We ran r2SCAN on VReCl6 (space group P-31m) and found that its largest atomic moment is 2.15 μB and its magnetisation is 0.00 T.
We ran r2SCAN on tetragonal RbCoO2 (space group #122) and found that its largest atomic moment is 2.54 μB, its magnetisation is 0.00 T and its lead of parallel spins over the best other order is -287 meV per magnetic atom.
When monoclinic CoTiVS4 (space group #8) is calculated with r2SCAN, the largest atomic moment is 1.97 μB, the magnetisation is 0.00 T, the size of the spin polarisation at Fermi level is 0.0 % and the lead of parallel spins over the best other order is -73 meV per magnetic atom.
We ran r2SCAN on orthorhombic CaEuAuN (space group #63) and found that its largest atomic moment is 6.52 μB, its magnetisation is 0.00 T, its size of the spin polarisation at Fermi level is 0.0 % and its lead of parallel spins over the best other order is -1 meV per magnetic atom.
When 4H-strontium manganese trioxide (space group #194) is calculated with r²SCAN+U, the largest atomic moment is 2.51 μB, the magnetisation is 0.00 T and the lead of parallel spins over the best other order is -71 meV per magnetic atom. Experiment gives SrMnO3 (cubic, Pm-3m) an ordered moment of 2.6 μB (for Mn, 77 K).
We ran r²SCAN+rVV10 on trigonal NiMn2I2 (space group #164) and found that its largest atomic moment is 3.99 μB, its magnetisation is 0.00 T, its size of the spin polarisation at Fermi level is 0.0 % and its lead of parallel spins over the best other order is -12 meV per magnetic atom.
When rhombohedral AgGdS2 (space group #166) is calculated with PBE, the largest atomic moment is 6.86 μB, the magnetisation is 0.00 T and the lead of parallel spins over the best other order is -7 meV per magnetic atom.
We ran PBEsol on orthorhombic KPd3O6 (space group #63) (remark: the magnetic order is undecided) and found that its largest atomic moment is 0.17 μB, its magnetisation is 0.00 T, its size of the spin polarisation at Fermi level is 0.0 % and its lead of parallel spins over the best other order is -1 meV per magnetic atom.
We ran r²SCAN+U on Cr2VWO8 (space group C2/m) and found that its largest atomic moment is 2.39 μB, its magnetisation is 0.66 T and its lead of parallel spins over the best other order is 6 meV per magnetic atom.
When Ag5(AsO4)2 (space group P-4) is calculated with r2SCAN, the largest atomic moment is 0.19 μB, the magnetisation is 0.05 T, the size of the spin polarisation at Fermi level is 65 % and the lead of parallel spins over the best other order is 9 meV per magnetic atom.
We ran r2SCAN on Ag6Mg2Ni3O8 (space group P2/m) (remark: the magnetic order is undecided) and found that its largest atomic moment is 1.64 μB, its magnetisation is 0.00 T, its size of the spin polarisation at Fermi level is 0.0 % and its lead of parallel spins over the best other order is -1 meV per magnetic atom.
When orthorhombic MnPt3O6 (space group #65) is calculated with r2SCAN, the largest atomic moment is 4.21 μB, the magnetisation is 0.00 T and the lead of parallel spins over the best other order is -21 meV per magnetic atom.
When rhombohedral KCoAsO4 (space group #148) is calculated with r2SCAN (remark: the magnetic order is undecided), the largest atomic moment is 2.57 μB and the magnetisation is 0.33 T. Experiment gives KCoAsO4 (R-3) a saturation moment per atom of 0.3143 μB (powder, in a saturating field, 2 K, SQUID magnetisation).
When rhombohedral NiPdO2 (space group #166) is calculated with PBEsol, the largest atomic moment is 0.55 μB, the magnetisation is 0.00 T, the size of the spin polarisation at Fermi level is 0.0 % and the lead of parallel spins over the best other order is -16 meV per magnetic atom.
We ran r²SCAN+U on triclinic FeAlNbO6 (space group #1) and found that its largest atomic moment is 3.40 μB, its magnetisation is 0.47 T and its lead of parallel spins over the best other order is 3 meV per magnetic atom.
When LaNbO3 (space group Pnma) is calculated with r2SCAN, the largest atomic moment is 0.65 μB and the magnetisation is 0.00 T.
When trigonal Li2Mn3Te4 (space group #164) is calculated with r²SCAN+rVV10, the largest atomic moment is 4.25 μB, the magnetisation is 0.00 T and the lead of parallel spins over the best other order is -205 meV per magnetic atom.
We ran r²SCAN+U+rVV10 on tetragonal cobalt monoxide (CoO) (space group #136) and found that its largest atomic moment is 2.44 μB, its magnetisation is 0.00 T and its lead of parallel spins over the best other order is -56 meV per magnetic atom. As measured, CoO (NaCl type, Fm-3m) has an ordered moment of 3.8 μB (for Co, extrapolated to 0 K).
We ran r2SCAN on BaOs2O6 (space group Fm-3m) and found that its largest atomic moment is 0.95 μB and its magnetisation is 0.00 T.
When TlFeSbI6 (space group P-1) is calculated with r²SCAN+rVV10 (remark: the magnetic order is undecided), the largest atomic moment is 3.54 μB and the magnetisation is 0.13 T.
We ran r2SCAN on hexagonal Mn3IrN (space group #194) and found that its largest atomic moment is 3.13 μB, its magnetisation is 0.66 T, its size of the spin polarisation at Fermi level is 18 % and its lead of parallel spins over the best other order is -233 meV per magnetic atom.
We ran r²SCAN+rVV10 on monoclinic GdBi3O6 (space group #12) and found that its largest atomic moment is 6.89 μB, its magnetisation is 0.00 T and its lead of parallel spins over the best other order is -1 meV per magnetic atom.
When orthorhombic SrMnTc2O6 (space group #31) is calculated with r²SCAN+U, the largest atomic moment is 4.26 μB, the magnetisation is 0.00 T and the lead of parallel spins over the best other order is -3.1 meV per magnetic atom.
We ran r2SCAN on tetragonal LiGdSiS4 (space group #82) and found that its largest atomic moment is 6.99 μB, its magnetisation is 0.00 T and its lead of parallel spins over the best other order is -2.7 meV per magnetic atom.
We ran r2SCAN on LiMoN2 (space group R3m) (remark: the magnetic order is undecided) and found that its largest atomic moment is 0.10 μB, its magnetisation is 0.08 T, its size of the spin polarisation at Fermi level is 29 % and its lead of parallel spins over the best other order is 3 meV per magnetic atom.
We ran r²SCAN+rVV10 on NiThI6 (space group R3) (remark: the magnetic order is undecided) and found that its largest atomic moment is 1.45 μB, its magnetisation is 0.07 T and its lead of parallel spins over the best other order is 0.0 meV per magnetic atom.
We ran r2SCAN on tetragonal KCu2O3 (space group #141) and found that its largest atomic moment is 0.14 μB, its magnetisation is 0.00 T and its size of the spin polarisation at Fermi level is 0.0 %.
We ran r²SCAN+U on Cs4Fe5O10 (space group I-4) and found that its largest atomic moment is 3.67 μB, its magnetisation is 0.00 T, its size of the spin polarisation at Fermi level is 0.0 % and its lead of parallel spins over the best other order is -201 meV per magnetic atom.
We ran r²SCAN+U on K3CoF6 (space group C2/c) (remark: the magnetic order is undecided) and found that its largest atomic moment is 3.15 μB, its magnetisation is 0.00 T and its lead of parallel spins over the best other order is 0.0 meV per magnetic atom.
When orthorhombic BaMn4GeSe3 (space group #38) is calculated with r2SCAN, the largest atomic moment is 3.96 μB, the magnetisation is 0.00 T and the lead of parallel spins over the best other order is -420 meV per magnetic atom.
We ran r²SCAN+U on monoclinic CrOsO4 (space group #14) and found that its largest atomic moment is 2.38 μB and its magnetisation is 0.00 T.
When monoclinic iron sesquioxide (Fe2O3) (space group #12) is calculated with r2SCAN, the largest atomic moment is 3.73 μB, the magnetisation is 0.00 T and the lead of parallel spins over the best other order is -388 meV per magnetic atom. Experimentally, Fe2O3 (α, R-3c) has an ordered moment of 4.9 μB (for Fe, 4.2 K). Experimentally, Fe2O3 (γ (maghemite)) has a saturation magnetisation of 0.503 T (bulk).